Computed values

We ran PBEsol on HfZrSe4 [I-4m2] (at 1.5 GPa) (remark: without LO-TO splitting) and found that its highest phonon wavenumber at q = 0 (without LO–TO splitting) is 215 1/cm.
We ran PBE on cotunnite-type CaH2 (under biaxial strain of -1.6% in the (010) plane) and found that its calculated minimum vertical band gap is 3.746 eV.
We ran PBEsol on Pb2STe [C2/m] (+3% uniaxial strain parallel to [001]) and found that its maximum distance from S to its first-shell neighbors is 3.112 Å and its mean transverse strain ε_trans is -0.942 %.
We ran PBEsol on SnGe [F222] and found that its cell volume per atom is 22.8 Å^3/atom.
We ran PBE on NbRu3O8 [Cmmm] (+2% biaxial strain in (100), no Poisson relaxation) and found that its mean nearest-neighbor separation is 1.986 Å, its smallest first-neighbour distance of oxygen is 1.910 Å and its maximum distance from O to its first-shell neighbors is 2.079 Å.
We ran PET-OMAD-S+D3(BJ) (machine-learned potential) on AgInPCl [P3m1] and found that its GH is 16.71 GPa, its Hill Young's modulus EH is 45.41 GPa, its elastic constant C11 is 81.91 GPa, its elastic constant C12 is 43.04 GPa, its elastic constant C13 is 37.97 GPa and its elastic constant C33 is 80.45 GPa.
When SnSiGe2 [P-4m2] (+3.6% uniaxial strain parallel to [001]) is calculated with PBEsol, the E_strain is 5.978 meV per atom and the uniaxial stress (tension positive) is 2.155 GPa.
In the lab, HfTiO4 (orthorhombic, Pbcn) shows a refractive index of 2.2 (film, at 550 nm, annealed, XPS Hf:Ti 0.38:0.62). When HfTiO4 [Pmc2_1] (under biaxial strain of -1.5% in the (100) plane) is calculated with r2SCAN+D3(BJ)-ATM, the mean electronic dielectric constant ε∞ is 3.481 and the directionally averaged long-wavelength refractive index is 1.866.
In the lab, Pb0.5Sr0.5TiO3 (alloy) shows an optical gap of 3.55 eV (film). When PbSrTi2O6 [Fm-3m] (-1% uniaxial strain parallel to [001]) is calculated with PBE, the calculated E_gap is 1.83 eV.
When Ga3AlB2N6 [Cm] is calculated with HSE06@PBE, the calculated minimum vertical band gap is 4.225 eV.
Experimentally, Ge (Fd-3m) has a bulk modulus of 74.9 GPa (diamond structure, 295 K). When diamond-cubic Ge [Fd-3m] is calculated with MACE-MPA-0 (machine-learned potential), the compression modulus is 74 GPa.
We ran r²SCAN on a two-dimensional crystal of LuNbS6 (uniaxially strained in-plane by +3%, normal to a shortest lattice vector, remaining dimensions unchanged) and found that its calculated E_gap is 0.00 eV.
When Ga2TeSe [R3m] is calculated with PBEsol+D3, the lowest Γ-point phonon frequency excluding acoustic modes (imaginary reported as negative) is 50.29 1/cm.
We ran LAK on Pb2HfTiO6 [P4/mmm] and found that its calculated minimum vertical band gap is 2.202 eV.
Measurements on SiC (R3m) find a volume of 10.36 Å³/atom (diffraction). When SiC [Cm] is calculated with GFN1-xTB (tight binding), the cell volume per atom is 11.2 Å^3/atom.
We ran PET-OMat-S (machine-learned potential) on HfVO4 [I4_1md] and found that its compression modulus is 210 GPa.
When InAl2As3 [Cm] is calculated with PBEsol, the D_calc is 4.442 g/cm³, the mean nearest-neighbor separation is 2.484 Å, the lattice parameter a is 15.24 Å, the cell parameter along the b axis is 4.100 Å, the lattice parameter c is 9.788 Å and the conventional-cell β is 105.8 deg.
When YInO3 [R32] is calculated with PBE (remark: doubtful), the hole effective mass (harmonic mean over directions) is 2.345 mₑ.
When In3AlP4 [P-43m] (+2.4% biaxial strain in the (001) plane) is calculated with r²SCAN, the lowest Γ-point phonon frequency excluding acoustic modes (imaginary reported as negative) is 71.64 1/cm and the mean electronic dielectric constant ε∞ is 9.111.
When RbNiP3O9 [P-6c2] is calculated with PBE+U, the heat of formation is -2.51 eV per atom.
As measured, ZnSiO3 (R-3) has a bulk modulus of 216 GPa (ilmenite, static compression XRD). We ran PET-MAD-S 1.6 (machine-learned potential) on ilmenite-type ZnSiO3 [R-3] and found that its compression modulus is 212 GPa.
We ran AM05+U on GdYN2 [P-6m2] (at 5 GPa) and found that its calculated E_gap is 0.20 eV.
We ran WC on Pt3Ni3GeSi2 [Pm] (remark: doubtful: it includes the strain energy of another functional's geometry) and found that its heat of formation is -0.54 eV per atom.
We ran r²SCAN on Heusler Co2FeSi and found that its lowest Γ-point phonon frequency excluding acoustic modes (imaginary reported as negative) is 262.9 1/cm.
We ran r²SCAN on ZrTiSn2S8 [C2/m] and found that its smallest first-neighbour distance of tin is 2.548 Å and its maximum distance from Sn to its first-shell neighbors is 2.613 Å.
When Fe2CoPdNi4 [Pmmm] (-0.75% uniaxial strain parallel to [010]) is calculated with PET-OMat-S (machine-learned potential), the E_strain is 0.305 meV per atom and the uniaxial stress (tension positive) is -1.134 GPa.
When InGa5Al2Te8 [P3m1] is calculated with PET-OMAD-S+D3(BJ) (machine-learned potential), the cell volume per atom is 28.6 Å^3/atom.
We ran PBE+U on Sr4Mg3MnF16 [Cm] and found that its highest spin moment of any atom is 4.670 Bohr magnetons.
Experiment gives InS (β, orthorhombic, Pnnm) a band gap of 2.07 eV (indirect). We ran PBE+D4 on InS [R3m] and found that its calculated E_gap is 0.61 eV.
Measurements on BaTiO3 (Pm-3m) find a bulk modulus of 200 GPa (cubic perovskite). When cubic BaTiO3 [Pm-3m] is calculated with PBEsol, the compression modulus is 178 GPa.
When ZrMoSiGe [Pmmm] (at 3 GPa) is calculated with PBEsol, the mean density of states in a window of roughly ±0.2 eV centred on EF is 0.544 states/eV per atom and the avg. Fermi velocity vF is 5.549 10⁵ m/s.
When unstrained ZnWO4 (P2/c) is measured, the volume is 11.07 Å³/atom (293 K, diffraction). We ran MACE-MPA-0 (machine-learned potential) on ZnWO4 [P2/c] (+1.5% uniaxial strain along [100]) and found that its cell volume per atom is 11.7 Å^3/atom.